Computed values

Compound	Symmetry	System	expt.	Theory	V/N [Å³ per atom]
Fe<sub>5</sub>Co<sub>2</sub>Ni<sub>5</sub>	C2/m	-	-	DFT-PBEsol	10.8
MnNi<sub>2</sub>	C2/m	+0.75% uniaxial strain along [010]	-	DFT-r2SCAN	11.4
Ba2WCuO6	I4/mmm	-	Ba2WCuO6 (I4/m): volume = 13.37 Å³/atom (diffraction)	DFT-PBEsol	13.2
stannite Cu<sub>2</sub>ZnGeSe<sub>4</sub>	I-42m	+2.25% biaxial strain in the (110) plane	unstrained Cu2ZnGeSe4 (I-42m): volume = 21.73 Å³/atom (diffraction)	PET-OMat-S (machine-learned potential)	23.2